First-principles data

formula; space group; system; functional; remark; computed direct gap Eg,dir [eV]; measured
GeSiO4; Cmmm; -; DFT-r2SCAN; -; 3.827; -
AgTaO3; Pm-3m; -3% biaxial strain in the (001) plane; HSE06@PBE; -; 3.959; -
BaK2S2; P-3m1; +0.5% uniaxial strain along [11-20]; r2SCAN+rVV10; -; 3.263; -
PbSrTi₂O₆; P4/mmm; with the lattice vectors of BaSrTi₂O₆; DFT-HSE06; -; 3.224; -
Ti₂Pt₂GeSi; R3m; -1% (112̄0) biaxial strain; PW91; -; 1.150; -
SrCdZnAs₂; P3m1; +2% (0001) biaxial strain; r2SCAN+D4; -; 0.353; -
TiZrO₄; Cmmm; with the lattice vectors of HfZrO₄; DFT-HSE06; -; 3.543; unstrained TiZrO4 (alloy, Pbcn): band gap = 3.65 eV (diffuse reflectance at room temperature)
Pb2HfTiO6; Pmm2; +2.4% biaxial strain in the (001) plane; DFT-HSE06; -; 3.649; -
Ga₃AlN₄; Amm2; +2% strain along the [010] axis, no transverse cell relaxation; DFT-PBE; -; 2.188; Ga3AlN4 (alloy, P63mc): band gap = 3.95 eV (film, 106 nm, 300 K, spectroscopic ellipsometry)
brizziite (sodium metaantimonate); -; +0.5% (0001) biaxial strain; DFT-HSE06; -; 4.582; unstrained NaSbO3 (ilmenite, R-3): band gap = 3.6 eV
ZrGe₄SiN₈; C2/m; -; DFT-PBEsol; -; 0.694; -
wurtzite AlSb; P63mc; +2.25% biaxial strain in the (0001) plane, other dimensions held; HSE06@PBE; -; 1.341; unstrained AlSb (phase not stated): smallest direct gap = 2.3 eV (0 K, at zone centre)
Ge₅SiP₆; Cm; -1.2% [100] uniaxial strain; PBE0@PBE; -; 1.353; -
In₃AlO₆; R3; -; LDA (VWN); -; 1.819; -
Mg3CdZn2O6; P3m1; at 7.5 GPa; HSE06@PBE; -; 3.470; -
PHF₂; P2₁2₁2₁; -1% (001) biaxial strain; rev-vdW-DF2; -; 3.323; -
AgInAsCl; I2₁2₁2₁; (001) biaxial strain, ε∥ = -1.5%, ε⊥ = 0; DFT-PBEsol; doubtful: the gap is so narrow that the bands may be crossed or inverted; 0.371; -
LuScSi₂O₇; C2; at 8 GPa; DFT-r2SCAN; -; 5.554; -
h-BN; P63/mmc; +1% biaxial strain in the (0001) plane; HSE06@PBE; -; 4.774; BN (hexagonal (layered), P63/mmc): smallest direct gap = 6.42 eV (film, 300 K, photocurrent excitation spectroscopy)
Sb₂Se₂Te; -; two-dimensional structure, in-plane εxx = εyy = +3%; GLLB-SC; -; 1.592; -
SnZrF₆; -; two-dimensional structure, in-plane εxx = εyy = -0.5%; HSE06@PBE; -; 6.480; -
Ge2O3H2; R-3; -; rev-vdW-DF2; -; 4.506; -
Sn₂Ge₂P₂IBr; -; two-dimensional structure, in-plane εxx = εyy = +1.5%; PW91; -; 1.080; -
germanium monoselenide (GeSe); P6₃mc; -; HSEsol; -; 1.669; GeSe (Pnma): smallest direct gap = 1.15 eV (single crystal, room-temperature absorption)